When PbF2 (Fm-3m) is measured, the band gap is 5.0 eV (cubic). Within HSE06, PbF2 (Fm-3m) is found to have a calculated bandgap energy of 5.73 eV.
Within G0W0 with spin-orbit coupling, CaSn2O5 (Cmcm) is found to have a calculated bandgap energy of 3.84 eV.
Within r²SCAN, Sc2CN (R-3m) is found to have a calculated bandgap energy of 0.00 eV.
NaCaTi2W2Co4GeAs5 (Pm) was studied in HSE06, where its calculated bandgap energy equals 0.80 eV.
Within HSE06+D3, SOF2 (Cm) is found to have a calculated bandgap energy of 6.95 eV.
Within PBE0, O2F2 (C2) is found to have a calculated bandgap energy of 7.33 eV.
NaCaLuZn3O6 (P2_12_12_1) was studied in r²SCAN, where its calculated bandgap energy equals 2.44 eV.
In experiments on SnSe (orthorhombic (GeS-type, Pnma)), the band gap is 0.89 eV (single crystal, 300 K, optical absorption). Within HSE06, SnSe (P6_3mc) is found to have a calculated bandgap energy of 2.21 eV.
Experiment gives GeTe (R3m) an optical gap of 0.8 eV (crystalline, approximate absorption edge, probably Burstein-shifted above the true gap). Within evGW0, β-GeTe is found to have a calculated bandgap energy of 0.43 eV.
ordered W0.5Mo0.5Si2 (P4/mmm) was studied in r²SCAN, where its calculated bandgap energy equals 0.00 eV.
Sr4Sb2Te (I-42d) was studied in HSE06, where its calculated bandgap energy equals 1.98 eV.
Within r²SCAN, BiTa3S6 (P6_3/mcm) is found to have a calculated bandgap energy of 0.00 eV.